| Compound | Symmetry | System | Functional | Remark | Result | expt. |
|---|---|---|---|---|---|---|
| Ni<sub>3</sub>Fe<sub>2</sub>Mn | P4/mmm | (001) biaxial strain, ε = -1.6% | DFT-LDA | - | strain normal to the (001) plane 1.557 % | - |
| TaFeMn<sub>2</sub>O<sub>6</sub> | R3 | - | PBE+U | - | magnetic moment 0.50 μB/atom | - |
| Hg<sub>5</sub>S<sub>2</sub>Se<sub>2</sub>Te | I-4m2 | - | Stillinger-Weber (force field) | - | elastic constant C44 23.23 GPa; Poisson's ratio (Hill average) 0.348; longitudinal speed of sound in a polycrystal 3.120 km/s; transverse speed of sound in a polycrystal 1.506 km/s; elastic Debye temperature 166.3 K | - |
| InPNi<sub>2</sub>O<sub>6</sub> | R3 | - | CHGNet 0.3.0 (machine-learned potential) | without LO-TO splitting | highest zone-center phonon 737 cm-1 | - |
| PbZrCa<sub>2</sub>O<sub>6</sub> | Fm-3m | - | optB88-vdW | doubtful: it includes the strain energy of another functional's geometry | formation energy -2.66 eV/atom | - |
| AlGa<sub>3</sub>N<sub>4</sub> | Pm | (001) biaxial strain, ε = -1% | PBE+D3 | - | theoretical smallest direct gap 2.413 eV | AlGa3N4 (alloy, P63mc): band gap 3.95 eV (film, 106 nm, 300 K, spectroscopic ellipsometry) |
| ZnLiF<sub>3</sub> | Cmcm | - | DFT (PBE) | doubtful | hole mass (harmonic mean over directions) 2.323 m_e | - |
| Ta<sub>2</sub>TiHfSi<sub>8</sub> | Pm | (001) biaxial strain, ε = -1.2% | r2SCAN meta-GGA | - | lattice constant a 7.050 Å; lattice constant b 3.542 Å; lattice constant c 7.332 Å; density 7.595 g/cm³; mean distance to the nearest neighbour 2.494 Å; shortest distance from Ti to its first shell of neighbours 2.550 Å | - |